Simulation summary

At the r2SCAN+rVV10 level, Ba2Pd2TeSeO12 in C2, monoclinic shows a volume of 14.6 Å³/atom.
At the WC level, WAl3 in I4/mmm, tetragonal shows a volume of 15.0 Å³/atom.
In experiments on Sb2S3 (Pnma), the volume is 24.41 Å³/atom (diffraction). According to SevenNet-0+D3(BJ) (machine-learned potential), stibnite Sb2S3 in Pnma has a volume of 22.7 Å³/atom.
According to r2SCAN, Hf2ZrTiSi4 in Pm, monoclinic (uniaxial [100] strain of -1.5%) has a volume of 16.5 Å³/atom.
At the r2SCAN+D3(BJ) level, Zr3Br2Cl4 in P3m1, trigonal shows a volume of 23.0 Å³/atom.
Experimentally, C24H12B2N4S4 (P-1) has a volume of 12.65 Å³/atom (173 K, diffraction). According to r2SCAN+D3(BJ), C24H12B2N4S4 in P-1, triclinic has a volume of 12.2 Å³/atom.
At the r2SCAN level, WRu4Al3 in Cmmm, orthorhombic shows a volume of 13.7 Å³/atom.
At the MACE-MPA-0 (machine-learned potential) level, Mg2Hg3SSe4 in R3m shows a volume of 28.7 Å³/atom.
At the HSE06 level, In5As3S3 in Pmm2, orthorhombic shows a volume of 28.7 Å³/atom.
According to rVV10, C12H10Cl2ZnN2O4 in P-1, triclinic (uniaxial [100] strain of +1.5%) has a volume of 10.5 Å³/atom.
According to SevenNet-l3i5 (machine-learned potential), MoAu5 in P2/m, monoclinic (-0.8% isotropic strain within the (001) plane) has a volume of 18.0 Å³/atom.
When CsPbBr3 (Pnma) is measured, the volume is 39.66 Å³/atom (293 K, diffraction). At the HSE06 level, CsPbBr3 in Cmcm, orthorhombic shows a volume of 39.9 Å³/atom.
According to r2SCAN, Pd3Cu2In2 in R-3m, rhombohedral (-0.5% isotropic strain within the (0001) plane) has a volume of 15.7 Å³/atom.
At the r2SCAN level, BaAg2Ga3 in P6/mmm, hexagonal shows a volume of 21.4 Å³/atom.
At the r2SCAN level, La7YO12 in Pm (-1.6% biaxial strain in the (001) plane) shows a volume of 15.2 Å³/atom.
At the PET-OMat-S (machine-learned potential) level, Pb2SnZnSe4 in Pm, monoclinic shows a volume of 33.4 Å³/atom.
Measurements on Fe3Pd (Pm-3m) find a volume of 13.91 Å³/atom (diffraction). At the r2SCAN level, Fe3Pd in Pmmn, orthorhombic shows a volume of 13.1 Å³/atom.
According to r2SCAN, YNi3Al2 in Cmmm, orthorhombic has a volume of 14.7 Å³/atom.
According to HSEsol, Mn8Ge in I4/mmm, tetragonal (-1.6% isotropic strain within the (001) plane) has a volume of 10.2 Å³/atom.
According to PBEsol, TiCoCu in P4/nmm has a volume of 12.4 Å³/atom.
At the PBEsol level, Cu2NBr in P-6m2, hexagonal shows a volume of 15.8 Å³/atom.
Experiment gives TaMoN (P4/nmm) at ambient pressure a volume of 12.34 Å³/atom (diffraction). According to PBEsol, TaMoN in P4/nmm, tetragonal (pressure: 1.5 GPa) has a volume of 12.1 Å³/atom.
According to PBEsol, Mn2FePtPd2 in P4mm, tetragonal (uniaxial [110] strain of -1.5%) (remark: not the ground state) has a volume of 13.9 Å³/atom.
As measured, ScSb (Fm-3m) has a volume of 25.14 Å³/atom (diffraction). At the r2SCAN-L level, rock-salt ScSb in Fm-3m shows a volume of 25.3 Å³/atom.